{"formula": "Pd2In", "sg": "No. 62", "xc": "r2SCAN meta-GGA", "Pd–In nearest-neighbor distance [Å]": 2.72}
{"formula": "Sr3MgZn", "sg": "No. 63", "xc": "r2SCAN meta-GGA", "remark": "metallic, and in good metals electrons carry most of the heat", "B/G": 1.53, "longitudinal elastic wave velocity (v_l) [km s⁻¹]": 3.38, "shear-wave speed c_s [km s⁻¹]": 2.00, "v_m [km s⁻¹]": 2.21, "Θ_D [K]": 197, "minimal lattice thermal conductivity (k_min) [W/mK]": 0.37}
{"formula": "Y3Mg2In", "sg": "P-3m1", "xc": "r2SCAN meta-GGA", "Y–Mg nearest-neighbor distance [Å]": 3.20, "Y–In nearest-neighbor distance [Å]": 3.27}
{"formula": "Fr2Fe2Cl7", "sg": "No. 8", "xc": "r²SCAN+U+rVV10 shifted to the HSE06 gap", "calculated blueshift of the absorption onset from the bandgap [eV]": 0.03, "absorption threshold for vertical transitions at α = 10 μm⁻¹ [eV]": 2.19, "absorption coefficient at 589 nm from direct transitions [per μm]": 0.00, "theoretical maximum power conversion efficiency of a 0.5 μm thick solar cell from direct absorption [%]": 5.5}
{"formula": "Pd4BiAs", "sg": "C2/c", "xc": "r2SCAN meta-GGA", "interband part of Im ε(ω) at a photon energy of 0.5 eV": 79, "interband part of Im ε(ω) at a photon energy of 0.75 eV": 38, "interband part of Im ε(ω) at a photon energy of 1 eV": 30, "interband part of Im ε(ω) at a photon energy of 1.25 eV": 23, "interband part of Im ε(ω) at a photon energy of 1.5 eV": 22, "interband part of Im ε(ω) at a photon energy of 2 eV": 18}
{"formula": "V6CrGe", "sg": "Amm2", "xc": "r2SCAN meta-GGA", "average Bader charge of V [e]": 0.30, "average Bader charge of Cr [e]": -0.46, "average Bader charge of Ge [e]": -1.32}
{"formula": "SrZnBe2F8", "sg": "No. 12", "xc": "r2SCAN meta-GGA", "Zn 3d PDOS per atom integrated over occupied states": 10, "Zn 3d-band center vs. VBM (occupied states) [eV]": -2.37, "F 2p PDOS per atom integrated over occupied states": 5.7, "F 2p-band center vs. VBM (occupied states) [eV]": -2.36}
{"formula": "BaSrSi4", "sg": "C2221", "xc": "r2SCAN meta-GGA", "main component V_zz of the EFG tensor at Ba [×10²¹ V/m²]": 4.42, "EFG asymmetry (Ba)": 0.09, "Ba quadrupolar coupling constant C_Q (absolute value) [MHz]": 25.2, "max. NQR freq. (Ba) [MHz]": 12.6, "main component V_zz of the EFG tensor at Sr [×10²¹ V/m²]": 2.46, "EFG asymmetry (Sr)": 0.01}
{"formula": "Fe15GaGe4", "sg": "P4/mmm", "xc": "r2SCAN meta-GGA", "DOS at the Fermi level [per eV per atom]": 0.38}
{"formula": "NbMnB4", "sg": "Pbam", "xc": "r2SCAN meta-GGA", "Nb 4d PDOS per atom integrated over occupied states": 4.0, "occupied Nb 4d band centre relative to E_F [eV]": -4.24, "Mn 3d PDOS per atom integrated over occupied states": 5.8, "occupied Mn 3d band centre relative to E_F [eV]": -2.93, "B 2p PDOS per atom integrated over occupied states": 2.6, "occupied B 2p band centre relative to E_F [eV]": -6.02}
{"formula": "La6Ge2BiSe3", "sg": "No. 12", "xc": "r²SCAN+rVV10", "Se 4p partial density of states at the Fermi level per eV per Se atom": 0.037}
{"formula": "BiHg4S2Cl5", "sg": "No. 4", "xc": "r2SCAN meta-GGA", "r²SCAN bandgap excluding SOC [eV]": 2.79, "experiment": "band gap = 2.52 eV (powder, diffuse reflectance)"}
{"formula": "MgTiPd", "sg": "No. 129", "xc": "r2SCAN meta-GGA", "unscreened intraband plasma energy [eV]": 4.55, "minimum unscreened plasma energy over polarizations [eV]": 3.34, "energy of the lowest-lying plasmon [eV]": 10.04, "plasmonic figure of merit −ε′/ε″ at 633 nm": 0.15, "percentage of solar radiation absorbed by an opaque slab [%]": 37, "visible light transmission (VLT) through a 10 nm film [%]": 17}
{"formula": "RhTiF6", "sg": "P-1", "xc": "r²SCAN+U", "B/G": 1.15, "longitudinal elastic wave velocity (v_l) [km s⁻¹]": 3.59, "shear-wave speed c_s [km s⁻¹]": 2.28, "v_m [km s⁻¹]": 2.51, "Θ_D [K]": 316, "minimal lattice thermal conductivity (k_min) [W/mK]": 0.81}
{"formula": "AgV2F12", "sg": "No. 2", "xc": "r²SCAN+rVV10", "elastic constant C11 [GPa]": 33.1, "elastic constant C12 [GPa]": 10.2, "elastic constant C13 [GPa]": 15.0, "elastic constant C22 [GPa]": 50.7, "elastic constant C23 [GPa]": 16.1, "elastic constant C33 [GPa]": 37.1}
{"formula": "WOs3", "sg": "P63/mmc", "case": "189Os Mössbauer spectrum", "xc": "r2SCAN meta-GGA", "Os isomer shift relative to a ¹⁸⁹Ir source [mm/s]": -0.75}
{"formula": "ScNiRuZn", "sg": "Pmmm", "xc": "r2SCAN meta-GGA", "width of the photon-energy range with hyperbolic dispersion [eV]": 0.00, "average interband ε₂ between 800 and 2500 nm": 27}
{"formula": "Ca2N2Cl", "sg": "No. 15", "xc": "r2SCAN meta-GGA", "average volume per atom [Å³ per atom]": 16.9}
{"formula": "Na3Sr2EuBiP2", "sg": "Amm2", "xc": "r²SCAN+rVV10", "magnetic moment per atom [μB per atom]": 0.78}
{"formula": "SrAg6In2", "sg": "No. 123", "xc": "r2SCAN meta-GGA", "unscreened intraband plasma energy [eV]": 5.60, "minimum unscreened plasma energy over polarizations [eV]": 5.19, "energy of the lowest-lying plasmon [eV]": 7.42, "plasmonic figure of merit −ε′/ε″ at 633 nm": 1.4, "percentage of solar radiation absorbed by an opaque slab [%]": 24, "visible light transmission (VLT) through a 10 nm film [%]": 37}
{"formula": "C12H20N2O6", "sg": "P-1", "xc": "r²SCAN+rVV10", "elastic constant C44 [GPa]": 10.8, "elastic constant C55 [GPa]": 13.6, "elastic constant C66 [GPa]": 18.7, "elastic constant C14 [GPa]": 6.6, "elastic constant C15 [GPa]": 2.0, "elastic constant C16 [GPa]": 9.8}
{"formula": "Sc2MgAu6", "sg": "C2/m", "xc": "r2SCAN meta-GGA", "ρλ figure of merit along the worst transport axis [×10⁻¹⁶ Ω m²]": 20.7}
{"formula": "Mg4NiAg", "sg": "No. 123", "xc": "r2SCAN meta-GGA", "average Bader charge of Mg [e]": 1.33, "average Bader charge of Ni [e]": -2.99, "average Bader charge of Ag [e]": -2.34}
{"formula": "ZnIn", "sg": "No. 11", "xc": "r2SCAN meta-GGA", "In quadrupolar coupling constant C_Q (absolute value) [MHz]": 164, "max. NQR freq. (In) [MHz]": 26.6}
{"formula": "TaRh2Ir8", "sg": "No. 12", "xc": "r2SCAN meta-GGA", "E_form [eV/atom]": -0.23}
{"formula": "C7H3NO6U", "sg": "No. 14", "xc": "r²SCAN+rVV10", "electron DOS effective mass [m_0]": 29, "effective density of states in the conduction band at 300 K [per cm³]": 4e+21, "energy separation between the two lowest conduction bands [eV]": 0.00, "hole effective mass m_p* [m_0]": 5.2, "hole effective mass parallel to the layers [m_0]": 4.4, "valence band DOS mass [m_0]": 4.7}
{"formula": "LiCuSnO4", "sg": "No. 12", "xc": "r2SCAN meta-GGA", "electron DOS effective mass [m_0]": 11, "effective density of states in the conduction band at 300 K [per cm³]": 9.2e+20, "energy difference from the first conduction band to the next with the same spin [eV]": 0.01, "hole effective mass m_p* [m_0]": 2.9, "valence band DOS mass [m_0]": 3.8, "effective DOS N_v (T = 300 K) [per cm³]": 1.9e+20}
{"formula": "PtSn2Bi2Se2", "sg": "C2/m", "xc": "r²SCAN+rVV10", "average interband ε₂ between 800 and 2500 nm": 25}
{"formula": "Nb14WPt", "sg": "No. 65", "xc": "r2SCAN meta-GGA", "Nb 4d partial density of states at the Fermi level per eV per Nb atom": 0.83, "W 5d partial density of states at the Fermi level per eV per W atom": 0.46, "Pt 5d partial density of states at the Fermi level per eV per Pt atom": 0.24}
{"formula": "TaNb5Rh2", "sg": "No. 115", "xc": "r2SCAN meta-GGA", "E_form [eV/atom]": -0.32}
{"formula": "Sc4CuGa3", "sg": "No. 166", "xc": "r2SCAN meta-GGA", "Sc 3d PDOS per atom integrated over occupied states": 1.9, "occupied Sc 3d band centre relative to E_F [eV]": -1.89, "Cu 3d PDOS per atom integrated over occupied states": 9.7, "occupied Cu 3d band centre relative to E_F [eV]": -3.17, "Ga 4s PDOS per atom integrated over occupied states": 1.2, "occupied Ga 4s band centre relative to E_F [eV]": -6.69}
{"formula": "Sr2CuAg4Al5", "sg": "Amm2", "xc": "r2SCAN meta-GGA", "interband part of Im ε(ω) at a photon energy of 0.5 eV": 87, "interband part of Im ε(ω) at a photon energy of 0.75 eV": 43, "interband part of Im ε(ω) at a photon energy of 1 eV": 28, "interband part of Im ε(ω) at a photon energy of 1.25 eV": 24, "interband part of Im ε(ω) at a photon energy of 1.5 eV": 26, "interband part of Im ε(ω) at a photon energy of 2 eV": 24}